Computed values

According to SevenNet-l3i5+D3(BJ) (machine-learned potential), Ca2 N3 Nb1 (No. 15) has a volume per atom of 15.5 A^3/atom.

When unstrained Bi2Se3 (Pnma) is measured, the volume is 28.11 Å³/atom (diffraction). At the DFT (PBEsol) level, orthorhombic Bi2Se3 (Pnma) (+1.5% uniaxial strain along [010]) shows a volume per atom of 27.6 A^3/atom.